First-principles data

crystal, space group, case, theory, remark, result, lab value
rutile WO2, "P42/mnm, tetragonal", -, PBE, -, ΔH_f -1.85 eV/atom, WO2 (P21/c): formation enthalpy = -590 kJ/mol (298 K)
WMoO6, "P4mm, tetragonal", "biaxial ε_∥ = -0.5%, (001) plane", PBE, without LO-TO splitting, highest phonon wavenumber at q = 0 (without LO–TO splitting) 1001 cm-1, -
Ni2Cu3, "C2/m, monoclinic", "biaxial ε_∥ = +1%, (001) plane", MACE-MPA-0 (machine-learned potential), -, E_strained − E_unstrained 1.424 meV atom⁻¹; ⟨σ_∥⟩ (tension positive) 1.945 GPa, -
Hf3ZrO8, "P-4m2, tetragonal", -, PBEsol, -, a-axis length 3.570 angstrom; cell length c 10.30 angstrom; calculated density 9.544 g/cm³; mean nearest-neighbour (NN) spacing 2.069 angstrom, -
Sb2O3, Fd-3m, +0.5% biaxial strain in the (001) plane, r2SCAN+D4, doubtful, hole effective mass (harmonic mean over directions) 2.077 m_e, -
MgZn2S2Se, P3m1, -, PBE, -, lowest ω_opt(Γ) (< 0 if imaginary) 58.28 cm-1; mean high-frequency relative permittivity 5.636; mean long-wavelength refractive index 2.374, -
rhombohedral RbGeI3, R3m, -1.5% biaxial strain in the (10-10) plane, vdW-DF-cx, -, volume per atom 40.3 Å3/atom, unstrained RbGeI3 (Pm-3m): volume = 43.07 Å³/atom (diffraction)
GeSi3O8, "P312, trigonal", -, r2SCAN, -, theoretical lowest direct bandgap 5.444 eV, -
ZrTiO4, "P-4m2, tetragonal", under 10 GPa pressure, PBE, -, theoretical E_gap 2.43 eV, "ZrTiO4 (alloy, Pbcn) at ambient pressure: band gap = 3.65 eV (diffuse reflectance at room temperature)"
Pd2AuAg, "C2/m, monoclinic", -, vdW-DF-cx, -, lowest ω_opt(Γ) (< 0 if imaginary) 83.64 cm-1, -
Cd3Zn3C2Te2, Cmm2, -, PET-OMAD-S (machine-learned potential), -, modulus of rigidity (Hill average) 18.56 GPa; VRH Young's modulus 51.13 GPa, -
LaCrCo4, "Immm, orthorhombic", -, PBE, -, a-axis length 5.128 angstrom; cell parameter along the b axis 7.795 angstrom; cell length c 8.891 angstrom, -
In2GaAsSb2, "P3m1, trigonal", -, optB88-vdW, -, volume per atom 32.5 Å3/atom, -
ScInSi2O7, "C2, monoclinic", "biaxial ε_∥ = +2%, (010) plane", r2SCAN+rVV10, -, average electron effective mass 0.51 m_e, -
Sc3In2N5, "I4/mmm, tetragonal", -, r2SCAN, -, hole effective mass (harmonic mean over directions) 0.543 m_e; modulus of rigidity (Hill average) 132.7 GPa; VRH Young's modulus 326.3 GPa; C11 404.1 GPa; C12 76.68 GPa, -
TiNbGe2Si2, "C2, monoclinic", "biaxial ε_∥ = +0.8%, (100) plane", r2SCAN, -, theoretical E_gap 0.00 eV, -
LaScTa2O8, Cm, -0.75% biaxial strain in the (001) plane, PBEsol, -, maximum distance from Ta to its first-shell neighbors 2.157 angstrom; strain perpendicular to the (001) plane 0.495 %, -
Sb2Sr2CaCu2O8, I4/mmm, -, PBE+D3(BJ), -, volume per atom 14.1 Å3/atom, -
rock-salt InN, "Fm-3m, cubic", -, r2SCAN, -, volume per atom 12.6 Å3/atom, InN (P63mc): volume = 15.39 Å³/atom (diffraction)
GaS, -, "2D sheet, strained +2.4% along both in-plane axes", PBE, -, lowest ω_opt(Γ) (< 0 if imaginary) 68.61 cm-1, -
Na4LiBr5, "I4/mmm, tetragonal", -, r2SCAN, -, theoretical E_gap 5.01 eV, -
Na2Hf3Cl8, "R3m, rhombohedral", -, PBEsol, -, average electron effective mass 0.90 m_e, -
LaPd5, P6/mmm, -, PW91, -, electronic density of states near the Fermi level (within about 0.2 eV) 0.855 states/eV per atom, -
ZnIn2S4, -, "2D sheet, strained +2.4% along both in-plane axes", PBE, -, mean nearest-neighbour (NN) spacing 2.465 angstrom; vertical distance between the top and bottom atoms 9.394 angstrom; shortest center-to-vertex distance in the Zn coordination polyhedron 2.327 angstrom; maximum distance from Zn to its first-shell neighbors 2.327 angstrom, -
Ba3SeTe2, "P3m1, trigonal", "P3m1 ordering, 12% unlike pairs", PBE, doubtful: it includes the strain energy of another functional's geometry, "E_rel (reference: P-6m2 ordering, 38% unlike pairs) -6.268 meV atom⁻¹", -
MgCdZn2S4, P3m1, -0.75% uniaxial strain along [11-20], PBE+D3(BJ), -, volume per atom 21.9 Å3/atom, -
CoCuSbP, "P3m1, trigonal", -, WC, -, theoretical E_gap 0.00 eV, -
In3Ga3AlSb7, "R3m, rhombohedral", -1% strain applied along the [0001] axis, AM05, -, theoretical E_gap 0.00 eV, -
ZrPtS4, "P2/m, monoclinic", -, rev-vdW-DF2, -, ΔH_f -1.00 eV/atom, -
K2O6IBr, Cm, -, HSE06@PBE, -, theoretical E_gap 3.41 eV, -
Ba2TiPbO6, "Amm2, orthorhombic", "biaxial ε_∥ = +1.2%, (100) plane", PBE, -, average electron effective mass 0.70 m_e, -
SrPbZr2O6, "I-42m, tetragonal", -, RPBE, doubtful, hole effective mass (harmonic mean over directions) 1.859 m_e, -